L10 VRh, +1% [100] uniaxial strain | HISS | calculated band gap 0.00 eV
Na2InBiCl6 (space group R3), on the lattice of Na2InBiBr6 | optB86b-vdW | calculated smallest direct gap 3.105 eV
BaH4O2Br2 (space group C2/m) | HSE | calculated band gap 6.09 eV
Ti3GaN2 (space group P63/mmc), P = 10 GPa | optB88-vdW | D(E) averaged from about 0.4 eV below to about 0.4 eV above E_F 0.472 states/eV per atom
InAl2N2Sb (space group P3m1) | r2SCAN+rVV10 | lattice parameter a 3.232 Å | length of lattice vector c 11.80 Å | density 4.953 g/cm³ | mean NN distance 2.074 Å
Sr2Os4GeP3 (space group Amm2) | HSE | calculated band gap 0.00 eV
HgMoO4 (space group C2/c) | r²SCAN | lattice parameter a 11.37 Å | unit cell dimension b 6.108 Å | length of lattice vector c 5.142 Å | density 7.238 g/cm³ | mean NN distance 1.852 Å | conventional unit-cell parameter β 112.1 deg [expt.: a = 11.282, b = 6.055, c = 5.154 Å (structure determination, on the paper's own axes)]
MnBSi (space group P21/m) | HISS (remark: doubtful) | calculated smallest direct gap 1.102 eV
Ba2SnGeO6 (space group P4/mmm) | GGA-PBEsol | V/N 13.1 Å3/atom
SrCuO6I (space group P-31c) | r²SCAN (remark: doubtful: the average over energy may be far from the value at the Fermi level itself, and can even change the other way) | D(E) averaged from about 0.4 eV below to about 0.4 eV above E_F 0.551 states/eV per atom
InGa4AlP6 (space group Pmm2) | r²SCAN | V/N 21.1 Å3/atom
Pt2Ni (space group Immm), spins ferromagnetic | r²SCAN | total magnetic moment per atom 0.57 μ_B/atom
LiBGeS4 (space group C2) | SCAN (remark: doubtful: it includes the strain energy of another functional's geometry) | ΔE_f -0.58 eV per atom
Sc8Ru2ZnCd (space group I4/mmm) | PET-OMat-S (machine-learned potential) | V/N 21.0 Å3/atom
ScGaO3 (space group C2/c) | r²SCAN | hole effective mass m_h* harmonically averaged over directions 2.301 m_0
MnS2 (space group P42/mnm) | GGA-PBEsol | D(E) averaged from about 0.2 eV below to about 0.2 eV above E_F 0.662 states/eV per atom | largest on-site spin moment 1.929 μB [expt.: MnS2 (Pa-3): ordered moment 5 μB (for Mn, 4.2 K)]